Calculated properties

Task: estimate the WC result for TiVO4 in No. 119.
Answer: density of states within about 0.2 eV of the Fermi level 0.547 states/eV per atom, spin polarisation near the Fermi level 93.42 % and largest spin moment on one atom 0.940 μB

Q: What does optB88-vdW give for LaPd2Ge2 in No. 139 (-1.5% axial strain in the [001] direction)?
A: The density of states within about 0.2 eV of the Fermi level is 0.522 states/eV per atom, the energy relative to the unstrained cell is 1.001 meV/atom and the uniaxial stress, positive in tension is -1.182 GPa.

Task: estimate the PBEsol result for Cs2SiCl3I3 in No. 160.
Answer: volume 36.7 Å³ per atom

Q: What does SevenNet-l3i5 (machine-learned potential) give for Cu2YGaS4 in I-4?
A: The energy of formation is -0.87 eV per atom.

Q: What does MEAM (force field) give for L12 Fe3Pt in No. 221 (+1% axial strain in the [001] direction)?
A: The volume is 12.6 Å³ per atom.
As measured, unstrained Fe3Pt (Pm-3m) has a volume of 12.97 Å³/atom (diffraction).

Task: estimate the PET-OMAD-S (machine-learned potential) result for CsBiRe2O8 in P-3m1 (-1.5% biaxial strain in the (0001) plane).
Answer: volume 22.1 Å³ per atom

Q: What does PBEsol give for Pt in Fm-3m?
A: The density of states within about 0.2 eV of the Fermi level is 1.781 states/eV per atom, the mean Fermi velocity is 4.321 10⁵ m/s, the shear modulus (Hill average) is 79.04 GPa, the Young's modulus (Hill average) is 217.7 GPa, the elastic constant C11 is 375.8 GPa and the elastic constant C12 is 256.4 GPa.
Measurements on Pt (Fm-3m) find a shear modulus of 63.7 GPa (fcc), a Young's modulus of 168 GPa (fcc), a C11 of 347 GPa (cubic, single crystal, 298 K) and a C12 of 254 GPa (fcc).

Task: estimate the PBEsol result for HfSnS4 in Cmmm (at 1 GPa).
Answer: density of states within about 0.2 eV of the Fermi level 0.104 states/eV per atom

Task: estimate the rev-vdW-DF2 result for PtMoTe4 in No. 187.
Answer: density 8.703 g/cm³, mean distance to the nearest neighbour 2.734 Å, lattice constant a 3.648 Å, lattice constant c 13.27 Å and mean distance from the Pt site to its 6 nearest neighbours 2.714 Å

Task: estimate the PET-OMat-S (machine-learned potential) result for Ca2MgPdHg in No. 44.
Answer: shear modulus (Hill average) 15.18 GPa and Young's modulus (Hill average) 40.67 GPa

Task: estimate the MACE-MPA-0 (machine-learned potential) result for ordered GaSb0.25As0.75 in No. 215.
Answer: Vickers hardness (empirical estimate) 4.177 GPa, longitudinal speed of sound in a polycrystal 4.190 km/s, transverse speed of sound in a polycrystal 2.315 km/s and elastic Debye temperature 262.1 K

Task: estimate the PBE result for 6H-SiC (starting from the P63mc structure).
Answer: volume 10.6 Å³ per atom
When it is measured, the volume is 10.36 Å³/atom (6-layer polytype, diffraction).